DFT results

DFT (r2SCAN) run on scandium titanium nitride (ScTi3N2) (No. 194), (10-10) slab finished: work function = 3.6 eV
DFT (r2SCAN) run on lithium calcium aluminum phosphide (LiCaAlP2) (No. 10) finished: bulk modulus = 62 GPa
band alignment in G0W0 (on r²SCAN's bands) run on (0001) Cs6ZnAs2Se surface (No. 166) finished: ionisation energy by G0W0 = 3.01 eV, electron affinity by G0W0 at the most stable face = 1.01 eV
r²SCAN+rVV10 run on PaOBr3 (No. 12) finished: bulk modulus = 20 GPa
hybrid DFT (HSE06) run on LaOI (No. 139) finished: calculated least direct gap = 4.80 eV [expt.: LaOI (P4/nmm): band gap = 4.82 eV (powder, diffuse reflectance)]
DFT (r2SCAN) run on potassium bismuth protactinium oxide (K2BiPaO6) (No. 216), neutral oxygen vacancy (V_O), O-rich finished: defect formation energy = 0.7 eV
r²SCAN+rVV10 run on ordered Hg0.5Cd0.5Te (No. 122) finished: energy of formation = -0.3 eV per atom
hybrid DFT (HSE06) run on Sc4N3H3 (No. 12) finished: calculated least direct gap = 0.91 eV
DFT (r2SCAN) run on Re2AlGe (P4mm), (110) surface finished: surface energy = 1.8 J/m²
DFT-PBEsol run on strontium ruthenium oxide (Sr5RuO8) (No. 55) finished: largest atomic moment = 1.00 μB, magnetisation = 0.11 T, size of the spin polarisation at Fermi level = 100 %, lead of parallel spins over the best other order = 13 meV per magnetic atom
r²SCAN with independent particles and G0W0's gap, where absorption reaches 1 per μm run on ordered Mg0.5Zn0.5O (No. 141), gap: G0W0, wavelength: 589, thickness: 500 (remark: by direct transitions alone, 1.18 eV above the indirect gap) finished: photon energy at which absorption reaches 1 per μm = 5.63 eV
hybrid DFT (HSE06) run on barium cadmium arsenide (Ba2CdAs2) (No. 36) finished: calculated band gap = 1.0 eV
DFT (r2SCAN) run on CaAl2O4 (P21/c), (10-1) surface (remark: perhaps lowered by a distortion) finished: surface energy = 1.3 J/m²
TDDFT on the F centre (PBE0, in an embedded cluster) run on wurtzite BeTe finished: mean energy of the F centre's absorption band by TDDFT = 1.83 eV, photon energy of the lowest part of the F centre's band by TDDFT = 1.75 eV, splitting of the F centre's band by TDDFT = 0.13 eV
hybrid DFT (HSE06) run on LiCaLaTeO6 (No. 7) finished: calculated least direct gap = 5.81 eV
DFT-PBEsol run on thorium silicide (ThSi) (No. 225) finished: net moment = 0.0 μB per atom